First-principles data

CaFe2O4-type SrIn$_{2}$O$_{4}$; HSE06+D3; volume per atom 12.9 Å3/atom [experimental value: volume = 13.10 Å³/atom (diffraction)]
CoP$_{3}$ skutterudite; AM05; bulk elastic modulus 167 GPa [experimental value: bulk modulus = 152 GPa (skutterudite)]
gamma-AgI; r2SCAN+rVV10; crystal cohesive energy 2.56 eV atom⁻¹ [experimental value: AgI (phase not stated): cohesive energy = 109 kcal/mol, or 2.36 eV per atom]
IrSb$_{3}$ (Im$\bar{3}$), geometry: r2SCAN; HISS; theoretical E$_{g}$^dir 0.98 eV
B1 CaS; r2SCAN0; TO phonon frequency at Γ 232 cm⁻¹ [experimental value: zone-centre TO phonon = 229 cm⁻¹]
Fe$_{2}$CoGa (F$\bar{4}$3m); PBE+D3; a 5.667 angstrom
AlB2-type YB$_{2}$; RPBE; volume per atom 12.3 Å3/atom [experimental value: volume = 11.98 Å³/atom (diffraction)]
K$_{2}$Zn(CN)$_{4}$ (Fd$\bar{3}$m); HSEsol; second-order elastic constant C$_{33}$ 26.9 GPa; second-order elastic constant C$_{44}$ 3.8 GPa; second-order elastic constant C$_{66}$ 3.8 GPa
SbTeI (C2/m), on the r2SCAN+rVV10 structure; an optimally tuned hybrid with spin-orbit coupling; theoretical E$_{g}$^dir 1.39 eV
L12-ordered Fe$_{3}$Pt; r2SCAN+rVV10; formation energy -0.15 eV atom⁻¹
BGO (Bi$_{4}$Ge$_{3}$O$_{12}$); r2SCAN+D4; low-frequency dielectric constant 15.6 [experimental value: static permittivity = 16.4 (single crystal, dielectric measurement versus frequency)]
Ba$_{3}$Tb$_{2}$P$_{4}$S$_{16}$ (Pbcn); r2SCAN0 (remark: 4f levels left out); theoretical bandgap energy 4.37 eV
seligmannite (PbCuAsS$_{3}$); DFT-r2SCAN; formation energy -0.40 eV atom⁻¹
beta-UO$_{3}$; BLYP (remark: it relaxed far from the starting structure); a 4.260 angstrom; lattice parameter b 14.376 angstrom; cell length c 11.237 angstrom; beta 86.02 degrees
Ba4Ru3O10 (Cmce); DFT-r2SCAN; a 5.780 angstrom; lattice parameter b 13.270 angstrom; cell length c 13.106 angstrom [experimental value: a = 5.774 Å (single crystal, 300 K, single-crystal X-ray diffraction, on the paper's own axes)]
B20 CoSi (P213); vdW-DF2; bulk elastic modulus 165 GPa [experimental value: bulk modulus = 207 GPa]
rhombohedral TiF$_{3}$ (R$\bar{3}$c); revPBE+D3; theoretical bandgap energy 0.00 eV
monazite LaPO$_{4}$; r2SCAN0; high-frequency dielectric constant 3.07
zinc blende InP (F$\bar{4}$3m), r2SCAN+rVV10 optimized structure; QSGW; theoretical E$_{g}$^dir 1.62 eV [experimental value: band gap = 1.35 eV (sphalerite, at Γ)]
tetragonal PtS; PBE+D3; formation energy -0.42 eV atom⁻¹ [experimental value: formation enthalpy = -81.6 kJ/mol (cooperite)]
Ag$_{2}$GeS$_{3}$ (Cmc2$_{1}$); AM05; volume per atom 21.8 Å3/atom [experimental value: volume = 22.06 Å³/atom (diffraction)]
RbTi2(PO4)3 (R-3c); PBE0; theoretical E$_{g}$^dir 5.27 eV
delafossite CoPdO$_{2}$ (R$\bar{3}$m); PBE+U; volume per atom 10.6 Å3/atom
MnPd (Pm$\bar{3}$m); DFT-r2SCAN; volume per atom 14.8 Å3/atom [experimental value: volume = 15.63 Å³/atom (diffraction)]
NaTl-type LiIn; HSEsol; a 6.747 angstrom [experimental value: a = 6.789 Å (NaTl type)]
La$_{3}$Si$_{2}$ (P4/mbm); PET-OMATPES (a learned potential that was trained on r2SCAN), at its own relaxed structure and not DFT's; volume per atom 28.1 Å3/atom
alpha-Na$_{3}$SbS$_{4}$; HSE06+D3; volume per atom 21.3 Å3/atom [experimental value: volume = 23.39 Å³/atom (diffraction)]
tetragonal BiOBr; optB88-vdW (remark: without LO-TO splitting); highest-frequency Γ mode without LO–TO splitting 448 cm⁻¹
calcite-type GaBO$_{3}$ (R$\bar{3}$c); vdW-DF2; a 4.690 angstrom; cell length c 14.672 angstrom [experimental value: a = 4.571, c = 14.192 Å (single crystal, 293 K, single-crystal X-ray diffraction)]
fluorite-type AuGa$_{2}$; RPBE; volume per atom 20.6 Å3/atom [experimental value: volume = 18.57 Å³/atom (diffraction)]
rock salt RbBr; DFT-PBE; second-order elastic constant C$_{33}$ 27.1 GPa; second-order elastic constant C$_{44}$ 4.2 GPa; second-order elastic constant C$_{66}$ 4.2 GPa [experimental value: C44 = 3.83 GPa (rocksalt)]
Pb$_{3}$O$_{4}$ (P4$_{2}$/mbc); revPBE; volume per atom 20.6 Å3/atom [experimental value: volume = 18.20 Å³/atom (293 K, diffraction)]